Calculations on BaSiCO in P3m1 with SevenNet-0 (machine-learned potential) yield an average volume per atom of 16 Å3/atom.
Calculations on GeSiC2 in P-6m2 (at 2 GPa) with MACE-MPA-0+D3(BJ) (machine-learned potential) yield an average volume per atom of 13 Å3/atom.
With PBE, we obtain for Ag2Te in F-43m an average volume per atom of 24 Å3/atom. Experimentally, Ag2Te (P21/c) has a volume of 22.61 Å³/atom (diffraction).
With PBEsol, we obtain for As2O3 in Pccn (remark: doubtful) an average volume per atom of 16 Å3/atom. Experiment gives As2O3 (P21/c) a volume of 15.74 Å³/atom (diffraction).
With CHGNet 0.3.0+D3(BJ) (machine-learned potential), we obtain for defect chalcopyrite HgGa2Se4 in I-4 (-1.5% uniaxial strain along [001]) an average volume per atom of 25 Å3/atom.
Calculations on TaSi3C4 in P3m1 with MACE-MPA-0 (machine-learned potential) yield an average volume per atom of 12 Å3/atom.
Calculations on MgAg2SiS4 in I-4 with MACE-MPA-0 (machine-learned potential) yield an average volume per atom of 22 Å3/atom.
With MACE-MPA-0+D3(BJ) (machine-learned potential), we obtain for ScIn2GaO6 in R3 an average volume per atom of 12 Å3/atom.
With r²SCAN, we obtain for Ag3Cu3Sn2 in Pm (-1% uniaxial strain along [001]) an average volume per atom of 16 Å3/atom.
With SevenNet-0 (machine-learned potential), we obtain for hexagonal WO3 in P6/mmm (-2% biaxial strain in the (10-10) plane) an average volume per atom of 15 Å3/atom. In experiments on unstrained WO3 (P6/mmm), the volume is 14.99 Å³/atom (diffraction).
With optB88-vdW, we obtain for WMo2ReSe8 in Pmm2 (-1% biaxial strain in the (010) plane) an average volume per atom of 21 Å3/atom.
With LDA, we obtain for InGa5As5Sb in P3m1 an average volume per atom of 24 Å3/atom.
With PBE, we obtain for CdZn3S4 in P-43m an average volume per atom of 22 Å3/atom.
With SevenNet-0 (machine-learned potential), we obtain for KAuF4 in I4/mcm an average volume per atom of 19 Å3/atom. When KAuF4 (I4/mcm) is measured, the volume is 17.01 Å³/atom (diffraction).
Calculations on HfZrS4 in P-3m1 (+0.8% biaxial strain in the (0001) plane) with PBE+D3(BJ) yield an average volume per atom of 22 Å3/atom.
With SevenNet-l3i5 (machine-learned potential), we obtain for Ga3InO6 in Cm (at 5 GPa) an average volume per atom of 11 Å3/atom.
With r²SCAN, we obtain for SbFeO2F2 in C2/c (at 4 GPa) an average volume per atom of 12 Å3/atom. Experimentally, SbFeO2F2 (C2/c) at ambient pressure has a volume of 13.15 Å³/atom (293 K, diffraction).
With PET-OMAD-S (machine-learned potential), we obtain for ZB InP an average volume per atom of 25 Å3/atom. In experiments on it, the volume is 25.03 Å³/atom (diffraction).
With PET-OMat-S (machine-learned potential), we obtain for Ba2MnVO6 in Pmm2 an average volume per atom of 13 Å3/atom.
Calculations on ZnSiN2 in P3m1 (+2% biaxial strain in the (11-20) plane) with PBE yield an average volume per atom of 11 Å3/atom.
Calculations on cubic Laves phase YFe2 with CHGNet 0.3.0 (machine-learned potential) yield an average volume per atom of 16 Å3/atom.
With PBE, we obtain for HfSnGe2O8 in I-4m2 an average volume per atom of 12 Å3/atom.
With PET-OMAD-S (machine-learned potential), we obtain for CaBe2Sb2 in P-3m1 an average volume per atom of 21 Å3/atom.
With PET-OMat-S (machine-learned potential), we obtain for Au9In2Sn in P-3m1 an average volume per atom of 19 Å3/atom.
Calculations on In3GaN4 in P3m1 with PET-OMat-S (machine-learned potential) yield an average volume per atom of 15 Å3/atom.
With r²SCAN, we obtain for TaWCN in P3m1 an average volume per atom of 11 Å3/atom.
With PBEsol, we obtain for YTaO4 in P-4m2 an average volume per atom of 11 Å3/atom. In the lab, YTaO4 (P2/c) shows a volume of 12.21 Å³/atom (diffraction).
Calculations on PdNiGeSi in Pm with SevenNet-0 (machine-learned potential) yield an average volume per atom of 14 Å3/atom.
With PBEsol, we obtain for B2 CaCd an average volume per atom of 27 Å3/atom.
With PET-OMat-S (machine-learned potential), we obtain for ferroelectric LiNbO3 an average volume per atom of 11 Å3/atom. In experiments on LiNbO3 (R3c), the volume is 10.62 Å³/atom (diffraction).
Calculations on TiMo4Cr3N8 in P3m1 with PBEsol yield an average volume per atom of 9 Å3/atom.
With PBE, we obtain for TaCuCo2 in P4/mmm an average volume per atom of 12 Å3/atom.